Task: estimate the HSE06 hybrid DFT result for Ir2 P2 Sr1 (I4/mmm) (-1.5% uniaxial strain along [110]).
Answer: volume 18.3 Å^3/atom

Q: What does PET-MAD-S 1.6 (machine-learned potential) give for ordered Ca₀.₈Sr₀.₂Te (R3̄m)?
A: The volume is 33.5 Å^3/atom.

Q: What does DFT (PBEsol) give for antiferrodistortive SrTiO₃ (-3% biaxial strain in the (001) plane)?
A: The lowest optical phonon frequency at Γ (imaginary shown as negative) is -172.4 cm^-1, the mean electronic dielectric constant ε∞ is 6.345, the n_avg (long-wavelength limit, mean over directions) is 2.519 and the optical birefringence (extraordinary minus ordinary) is -0.038.
As measured, unstrained SrTiO3 (Pm-3m) has an electronic permittivity of 6.1 (from refractive index squared) and a refractive index of 2.409 (single crystal, at 589 nm). As measured, unstrained SrTiO3 (phase not stated) has a size of the birefringence of 0.0024 (single crystal, fully 18O-substituted, approximate low-temperature maximum, under 1.40 kV/cm along [110], rotating analyzer).

Task: estimate the HSE06 hybrid DFT result for Pb3 S1 Se5 Sn3 (P3m1).
Answer: a-axis lattice constant 4.280 angstrom, cell length c 21.15 angstrom, ρ_calc 6.951 g cm⁻³ and avg. NN distance rNN 2.958 angstrom

Task: estimate the HSE06 hybrid DFT result for Na3 Nb1 Se2 Te2 (Fmm2).
Answer: calculated minimum vertical band gap 1.443 eV and hole conductivity effective mass (directional harmonic mean) 0.485 mₑ

Task: estimate the DFT (PBEsol) result for Be1 Mg1 S6 Zn4 (Cm) (-2% uniaxial strain along [100]).
Answer: hole conductivity effective mass (directional harmonic mean) 0.556 mₑ, E(ε) − E(0) 2.184 meV per atom and σ (uniaxial, tension positive) -1.757 GPa

Q: What does PET-OMat-S (machine-learned potential) give for Fe2 O3 Pr2 Se2 (I4/mmm) (-3% biaxial strain in the (001) plane)?
A: The volume is 17.3 Å^3/atom.

Q: What does PET-MAD-S 1.6 (machine-learned potential) give for ordered Zr₁.₅Ti₀.₅NbGe₂ (Amm2)?
A: The B0 is 125 GPa.

Task: estimate the r2SCAN+D3(BJ) result for C10H4N2S2 (P-1) (+1% biaxial strain in the (010) plane).
Answer: calculated minimum vertical band gap 2.231 eV

Q: What does MACE-MPA-0 (machine-learned potential) give for Cu2 Fe1 Pd8 (C2/m)?
A: The Voigt–Reuss–Hill shear modulus is 54.44 GPa, the E_Hill is 146.2 GPa, the νH is 0.343, the polycrystalline longitudinal sound velocity is 4.621 km s⁻¹, the transverse wave speed cT in a polycrystalline solid is 2.259 km s⁻¹ and the θD^el is 308.8 K.

Q: What does DFT (PBEsol) give for Fe1 Mn1 Mo1 Zn1 (F4̄3m)?
A: The volume is 12.2 Å^3/atom.

Task: estimate the PET-OMat-S (machine-learned potential) result for γ′-TiCo₃ (-1.5% biaxial strain in the (110) plane).
Answer: volume 11.2 Å^3/atom
When unstrained TiCo3 (Pm-3m) is measured, the volume is 11.80 Å³/atom (diffraction).

Q: What does HSE06 hybrid DFT give for Li3AgI4 (Amm2)?
A: The a-axis lattice constant is 4.581 angstrom, the cell parameter along the b axis is 9.131 angstrom, the cell length c is 12.89 angstrom, the ρ_calc is 3.920 g cm⁻³ and the avg. NN distance rNN is 2.784 angstrom.

Q: What does SevenNet-l3i5 (machine-learned potential) give for B1 Be2 Cl2 K1 O3 (R32)?
A: The Voigt–Reuss–Hill shear modulus is 30.05 GPa, the E_Hill is 74.49 GPa, the stiffness matrix element C11 is 156.9 GPa, the stiffness matrix element C12 is 42.32 GPa, the stiffness matrix element C13 is 17.37 GPa and the stiffness matrix element C33 is 45.35 GPa.

Q: What does r2SCAN meta-GGA give for GeSi12C (R3m) (+1% biaxial strain in the (0001) plane)?
A: The a-axis lattice constant is 3.802 angstrom, the cell length c is 64.48 angstrom, the ρ_calc is 2.603 g cm⁻³, the avg. NN distance rNN is 2.273 angstrom, the shortest Si–neighbor distance in the first coordination shell is 1.910 angstrom and the longest Si–neighbour distance in the first coordination sphere is 2.397 angstrom.

Q: What does SOGGA11-X give for TlCrF6 (R-3) (+0.75% biaxial strain in the (0001) plane)?
A: The calculated E_gap is 6.14 eV.

Q: What does DFT (PBEsol) give for Ce5 Ir1 La1 Se2 (Amm2)?
A: The formation energy is -0.90 eV/atom.

Q: What does PET-OMAD-S+D3(BJ) (machine-learned potential) give for 36H-SiC (P3m1) (-0.5% biaxial strain in the (0001) plane)?
A: The volume is 10.1 Å^3/atom.
Experimentally, unstrained SiC (P3m1) has a volume of 10.33 Å³/atom (diffraction).

Q: What does TPSS give for Cl6 Cs2 Fe1 Li1 (Fm3̄m) (remark: not the ground state)?
A: The net magnetic moment μ is 0.50 μB per atom.

Task: estimate the MACE-MPA-0 (machine-learned potential) result for Pd1 Pt1 Ti2 (Pm) (remark: doubtful).
Answer: volume 15.6 Å^3/atom

Q: What does BLYP+SOC give for Cu3 V1 (P6₃/mmc) (remark: not the ground state)?
A: The near-Fermi-level density of states (DOS, window half-width ≈ 0.2 eV) is 0.912 states/eV per atom, the highest spin moment of any atom is 1.453 Bohr magnetons and the maximum on-site orbital magnetic moment (absolute value) is 0.007 Bohr magnetons.

Task: estimate the mBEEF result for C1 La1 Ru2 Zn2 (P4/mmm).
Answer: volume 15.8 Å^3/atom

Task: estimate the HSE06 hybrid DFT result for ordered ZnS₀.₂₅Se₀.₂₅Te₀.₅ (P4̄m2).
Answer: calculated E_gap 1.97 eV

Q: What does DFT (PBEsol) give for Fe3 In1 Pt4 (Pmmm)?
A: The B0 is 211 GPa.

Task: estimate the B3PW91 result for alpha-Bi₂Se₃.
Answer: calculated minimum vertical band gap 1.286 eV
Measurements on it find a band gap of 0.27 eV (tetradymite, 298 K).

Task: estimate the ωB97X result for 3R-AgInO₂.
Answer: volume 15.0 Å^3/atom
In the lab, it shows a volume of 14.63 Å³/atom (diffraction).

Task: estimate the r2SCAN meta-GGA result for ZnAl2O4 (Cmcm).
Answer: onset energy of strong light absorption (abs. coeff. 10/μm) 5.965 eV, power reflection coefficient at 589 nm 8.861 %, refractive index at 589 nm 1.848, k (589 nm) 0.000, refractive index at 193 nm 2.114 and k (193 nm) 0.221
Measurements on ZnAl2O4 (Fd-3m) find a refractive index of 1.805 (at 589 nm).

Task: estimate the DFT (PBEsol) result for tetragonal LiYO₂ (I4₁/amd).
Answer: volume 12.5 Å^3/atom
When LiYO2 (P21/c) is measured, the volume is 12.87 Å³/atom (diffraction).

Q: What does PBEsol+DMFT give for Na1 Ru1 S3 (R3̄)?
A: The calculated E_gap is 0.00 eV.

Task: estimate the rev-vdW-DF2 result for Cl3 F1 (Cmc2₁).
Answer: volume 23.1 Å^3/atom

Task: estimate the r2SCAN meta-GGA result for Ag3 Cu1 Sr4 Zn2 (Cm) (+2% biaxial strain in the (001) plane).
Answer: near-Fermi-level density of states (DOS, window half-width ≈ 0.2 eV) 0.481 states/eV per atom, E(ε) − E(0) 4.733 meV per atom and average in-plane stress (σxx + σyy)/2 (tensile > 0) 1.304 GPa

Q: What does MACE-MPA-0 (machine-learned potential) give for CsCl-type TiRu (+0.75% uniaxial strain along [111])?
A: The E(ε) − E(0) is 0.548 meV per atom and the σ (uniaxial, tension positive) is 1.595 GPa.